First-principles data

Compound  Symmetry  System  Theory  Remark  Result  measured
Pd₅CuSn₆  P-3m1, trigonal  -  DFT (r2SCAN)  -  V/N 19.8 A^3/atom  -
4H-SiC  P6₃mc, hexagonal  initial space group P63mc  DFT (r2SCAN)  -  energy relative to the P3m1 phase -0.12 meV atom⁻¹  -
CaSnO₃  R3m, rhombohedral  -  MACE-MPA-0+D3(BJ) (machine-learned potential)  -  formation energy -2.37 eV per atom  -
GaTaTe₄  P2/m, monoclinic  at the lattice parameters of GaVTe₄  hybrid DFT (HSE06)  -  calculated energy gap 0.00 eV  -
SiCO₄  P2₁, monoclinic  under biaxial strain of +1.2% in the (001) plane  HSE06@PBE  -  calculated energy gap 8.42 eV  -
HfSiC2  P3m1  on the lattice of TiSiC2  DFT (PBEsol)  -  mean nearest-neighbour distance 1.903 Å; average nearest-neighbor distance at the 4-coordinate Hf site 2.045 Å  -
GeSi₂N₄  Cc, monoclinic  under biaxial strain of -0.5% in the (010) plane  HSE06@PBE  -  calculated energy gap 4.64 eV  -
Cu₂CdSnO₄  C2/m, monoclinic  -  DFT (r2SCAN)  -  min. Sn–1NN distance 2.041 Å; maximum first-shell bond length around tin 2.122 Å  -
GaAl₂PAs₂  P3m1, trigonal  -  GW (G0W0 from PBE)  -  calculated energy gap 1.79 eV  -
LaRu₂BiO₆  R32, rhombohedral  -  DFT (PBEsol)  -  electronic DOS in a window of about ±0.2 eV centered on the Fermi energy 0.553 states/eV per atom; spin polarization near EF -60.08 %; largest on-site spin moment 0.736 Bohr magnetons  -
Zn₂InAl₃O₈  R-3m, rhombohedral  +1.2% shear deformation between [1-100] and [0001]  DFT (PBEsol)  doubtful  hole conductivity effective mass (directional harmonic mean) 1.742 m0  -
cubic perovskite CaNbO₃  Pm-3m, cubic  -  DFT (PBE)  -  isotropic Poisson ratio (VRH) 0.341; polycrystalline longitudinal sound velocity 7.550 km/s; speed of sound (shear waves, polycrystal) 3.712 km/s; Debye temperature from elastic constants 527.6 K  -
BaSnO₃  Imma, orthorhombic  under uniaxial strain of +1.6% in the [001] direction, other dimensions fixed  DFT (PBEsol)  -  mean nearest-neighbour distance 2.227 Å; min. Sn–1NN distance 2.068 Å; maximum first-shell bond length around tin 2.085 Å  -
Hf₃S₅Te  -  ultrathin sheet, in-plane strain: +6%, biaxial  DFT (r2SCAN)  doubtful  ionisation energy 6.60 eV  -
B2 CoFe  Pm-3m  -  PW91  -  V/N 11.6 A^3/atom  volume = 11.66 Å³/atom (diffraction)
KNa₂SbI₆  P4/m, tetragonal  -  DFT (r2SCAN)  -  electron band mass 0.12 m0  -
TaP  P-6m2, hexagonal  at the lattice parameters of MoP  DFT (PBE)  -  electronic DOS in a window of about ±0.2 eV centered on the Fermi energy 0.149 states/eV per atom  -
GaAlBi2  P-4m2  on the lattice of GaAlSb2  PBE+D3(BJ)  without LO-TO splitting  ω_max(Γ) 323 cm⁻¹  -
Pd₄GeSi₃  Pm, monoclinic  -  WC  -  calculated energy gap 0.00 eV  -
InGa₃O₆  Cm, monoclinic  -  DFT (PBEsol)  -  calculated energy gap 1.24 eV  (In0.25Ga0.75)2O3 (alloy): band gap = 4.55 eV (film)
GaAlSe3  C2/m  +1% biaxial strain in the (001) plane  DFT (PBE)  -  maximum first-shell bond length around aluminum 2.672 Å; strain along the (001) plane normal -0.499 %  -
rock-salt VN  Fm-3m  -  DFT (PBE)  -  compression modulus 316 GPa  VN (B1, Fm-3m): bulk modulus = 268 GPa (film on MgO substrate)
TaZrSi₂  R-3m, rhombohedral  under biaxial strain of +2% in the (0001) plane  DFT (r2SCAN)  doubtful  ⟨vF⟩ 5.381 10⁵ m/s  -
Au₂HgSiTe₄  I-42m, tetragonal  -  DFT (PBE)  doubtful: it includes the strain energy of another functional's geometry  formation energy -0.08 eV per atom  -
C15 ZrCo₂  -  -  DFT (PBEsol)  -  electronic DOS in a window of about ±0.2 eV centered on the Fermi energy 1.229 states/eV per atom  -
YMn₃Hf₃Ge₆  P6mm, hexagonal  -  DFT (PBEsol)  -  calculated energy gap 0.00 eV  -
Ti₂TaNbRu₄  P4/mmm, tetragonal  uniaxial [110] strain of +2%  DFT (r2SCAN)  -  V/N 15.2 A^3/atom  -
B1 ZnO  -  -  DFT (PBEsol)  -  formation energy -1.38 eV per atom  ZnO (hexagonal, P63mc): formation enthalpy = -348 kJ/mol, or -1.8 eV/atom (293 K)
cubic KBH₄  F-43m, cubic  uniaxial [110] strain of +2%  WC  -  hole conductivity effective mass (directional harmonic mean) 1.438 m0; elastic strain energy 0.152 meV atom⁻¹; σ_uniaxial (tensile > 0) 0.434 GPa  -
CaScBiTe₂Se₂  P2/m, monoclinic  -  PET-OMat-S (machine-learned potential)  -  V/N 30.7 A^3/atom  -
AlInGa4N6  Cm  -  DFT (PBE)  -  hole conductivity effective mass (directional harmonic mean) 0.432 m0  -
Cs₂TeCl₆  Fm-3m, cubic  at the lattice parameters of Rb₂TeCl₆  DFT (PBEsol)  -  calculated lowest direct bandgap 2.688 eV  -